Computed values

| Formula | Symmetry | Theory | Result | observed |
|---|---|---|---|---|
| RhCd₂Na₃O₆ | C2/m | r2SCAN | largest spin magnetic moment in an atom-centered sphere 0.91 μ_B | - |
| AlYBa | Cmcm | r2SCAN+rVV10 | largest spin magnetic moment in an atom-centered sphere 0.05 μ_B | - |
| TiInMnTe₃ | P2₁/m | r2SCAN+rVV10 | largest spin magnetic moment in an atom-centered sphere 4.04 μ_B | - |
| Hf2MnRu | P4/mmm | r2SCAN | largest spin magnetic moment in an atom-centered sphere 2.81 μ_B | - |
| IrAlSrO₆ | P312 | r2SCAN | largest spin magnetic moment in an atom-centered sphere 0.70 μ_B | - |
| RuSrO₃ | Cmmm | r2SCAN | largest spin magnetic moment in an atom-centered sphere 0.57 μ_B | RuSrO3 (Pnma): ordered moment = 1.4 μB (for Ru, neutron powder diffraction) |
| Ru₄GdB₄ | I4₁/acd | r2SCAN | largest spin magnetic moment in an atom-centered sphere 7.01 μ_B; mean spin splitting ⟨ΔE_s⟩ of the filled bands (topmost 1 eV) 0.014 eV; splitting between spin-up and spin-down bands averaged over the bottom 1 eV of empty states 0.023 eV; maximal spin polarization P of the charge current 6 %; energy of the lowest competing magnetic order relative to the lowest altermagnetic order 1.4 meV per magnetic atom | - |
| BaYMn2O5 | P4/mmm | r2SCAN+U | largest spin magnetic moment in an atom-centered sphere 3.68 μ_B | BaYMn2O5 (P4/nmm): ordered moment = 3.91 μB (for Mn, powder neutron diffraction) |